{"compound": "cubic Ag2O", "space_group": "Pn-3m", "method": "DFT (r2SCAN)", "average volume per atom [Å3/atom]": 18, "measured": "volume = 17.50 Å³/atom (diffraction)"}